With PBE0@PBE, we obtain for MgZnSn2O6 [R3] (biaxially strained by -0.75% in the (0001) plane) a calculated band gap Eg of 4.62 eV.
With rSCAN, we obtain for SnSi5 [P3m1] ([0001]–[11-20] shear strain: +1.2%) a calculated band gap Eg of 0.19 eV.
Calculations on In2GaAlO6 [R3] with HSE06@PBE yield a calculated band gap Eg of 3.75 eV.
Calculations on AuBr [Fm-3m] with HSE03 yield a calculated band gap Eg of 0.00 eV.
Calculations on InAlO3 [R32] with LDA yield a calculated band gap Eg of 2.45 eV.
With optB88-vdW, we obtain for Zn7S4Se3 [R3m] (+2.4% biaxial strain in (0001), no Poisson relaxation) a calculated band gap Eg of 1.15 eV.
With LDA, we obtain for BaGa2As2 [P21/c] (at a pressure of 4.5 GPa) (remark: doubtful: the k-points may have missed a band edge, or a crossing of bands) a calculated band gap Eg of 1.12 eV.
Calculations on Ga4P3As [Amm2] with HSE06 yield a calculated band gap Eg of 1.99 eV. In experiments on GaP0.75As0.25 (alloy, F-43m), the band gap is 2.12 eV (300 K, indirect, single-crystal epitaxial film, optical measurement).
With PBEsol, we obtain for Cr4GaSiC2 [P-6m2] a calculated band gap Eg of 0.00 eV.
Calculations on K3ClBr2 [P-6m2] (P-6m2-ordered, unlike-pair fraction 38%) with HSE06@PBE yield a calculated band gap Eg of 5.59 eV.
Calculations on InYAl2N4 [P-42m] (+0.5% biaxial strain in the (110) plane) with PBEsol yield a calculated band gap Eg of 1.20 eV.
With rev-vdW-DF2, we obtain for SnMoS2Se2 [P-6m2] (biaxially strained by +2% in the (0001) plane) a calculated band gap Eg of 0.00 eV.
Calculations on Hf3SnS8 [P-3m1] (biaxially strained by +3% in the (0001) plane) with PBE0@PBE yield a calculated band gap Eg of 2.42 eV.
Calculations on Hf2SiGeO8 [Imm2] with HSE03 yield a calculated band gap Eg of 4.02 eV.
With mBJ, we obtain for In2Al3N5 [R3m] (biaxially strained by -1% in the (0001) plane) a calculated band gap Eg of 1.75 eV.
Calculations on GaAl3O6 [R3] with GW (G0W0 from PBE) yield a calculated band gap Eg of 6.95 eV. As measured, GaAl3O6 (alloy, R-3c) has a band gap of 7.88 eV (film, XPS energy-loss onset).
Calculations on HfTaPd2Si4 [Pm] (+1% biaxial strain in the (100) plane) with r2SCAN yield a calculated band gap Eg of 0.00 eV.
Calculations on Re3B [Cmcm] (biaxially strained by -0.75% in the (001) plane) with r2SCAN yield a calculated band gap Eg of 0.00 eV. In experiments on unstrained Re3B (Cmcm), the band gap is 0 eV (a metal, no gap).
Calculations on BaCaZr2O6 [Amm2] (at the lattice parameters of BaCaTi2O6) with r2SCAN+rVV10 yield a calculated band gap Eg of 4.23 eV.
With PBE, we obtain for WAl12 [Im-3] a calculated band gap Eg of 0.00 eV.
With PBE, we obtain for In3Al2As4Sb [R3m] a calculated band gap Eg of 0.00 eV.
With PBE, we obtain for Sr3CrN3 [P63/m] (uniaxial [0001] strain of +1%) a calculated band gap Eg of 0.00 eV.
With PBE, we obtain for cubic ZrO2 [Fm-3m] (at 5 GPa) a calculated band gap Eg of 3.36 eV. Measurements on ZrO2 (cubic fluorite, Fm-3m) at ambient pressure find a band gap of 5.8 eV (indirect).
With PBE, we obtain for MgCdSe2 [R3m] (biaxially strained by -0.5% in the (10-10) plane) a calculated band gap Eg of 1.26 eV.